| Formula | Symmetry | Case | Method | Remark | Result | expt. |
|---|---|---|---|---|---|---|
| In2Al4PAs5 | Cm | - | PW91 | - | volume per atom 25.1 Å³/atom | - |
| IrSbTe | Pca2_1 | - | HSEsol | - | calculated bandgap energy 1.13 eV | - |
| tetragonal BiOBr | P4/nmm | - | GW (G₀W₀@PBE) | - | calculated smallest valence-to-conduction band gap at the same k-point 3.552 eV | smallest direct gap = 3.0 eV (293 K, optical absorption) |
| CdS | P6_3/mmc | (11-20) in-plane biaxial strain of +3% | PBE | - | strain component in the direction normal to (11-20) -2.927 % | - |
| Nb3W3Co6Ag | Cm | - | r2SCAN | - | volume per atom 13.5 Å³/atom | - |
| CrCoNi2B4 | Pm | (001) in-plane biaxial strain of +0.75% | LDA | - | N(E) within ~0.2 eV of E_F 0.484 states/eV per atom | - |
| ordered BaSi1.5Ge0.5 | Imm2 | under uniaxial strain of -1.5% in the [010] direction | PET-OMat-S (machine-learned potential) | - | volume per atom 26.3 Å³/atom | - |
| RbAgO | I4/mmm | -1.5% biaxial strain in the (100) plane | GLLB-SC | doubtful | directionally averaged hole effective mass (harmonic mean) 4.151 m0 | - |
| zinc-blende InSb | F-43m | - | r²SCAN+rVV10 | - | volume per atom 34.8 Å³/atom | volume = 34.12 Å³/atom (diffraction) |
| TiNbS4 | - | ultrathin sheet, lattice fixed to that of CoNbS4 | PBE | - | mean NN distance 2.419 angstrom; z_max − z_min of the atomic positions 3.141 angstrom; mean distance d_avg of the 6 nearest atoms from the Ti site 2.433 angstrom | - |
| ordered Ba0.5Sr0.5RuO3 | P4/mmm | - | PBEsol | - | volume per atom 12.3 Å³/atom | - |
| Cu2NiF6 | P4_2/mnm | - | PBE+U | - | maximum site-projected spin moment 1.830 μ_B | - |
| Hg3SeTe2 | P3m1 | - | PBEsol | - | mass density 7.914 g/cc; mean NN distance 2.751 angstrom; lattice parameter a 4.519 angstrom; unit-cell edge length c 22.21 angstrom; mean distance d_avg of the 4 nearest atoms from the Hg site 2.772 angstrom | - |
| HfSnS4 | P-3m1 | P = 2 GPa | PBE+D3(BJ) | without LO-TO splitting | top zone-centre optical mode 364 cm-1 | - |
| ZrPt3Se5Te3 | P3m1 | - | LDA | doubtful: the average over energy may be far from the value at the Fermi level itself, and can even change the other way | N(E) within ~0.4 eV of E_F 0.341 states/eV per atom | - |
| ordered GaSe0.5S0.5 | P-3m1 | - | LDA | - | C33 37.93 GPa; C44 9.07 GPa; Poisson's ratio (Voigt–Reuss–Hill average) 0.253 | - |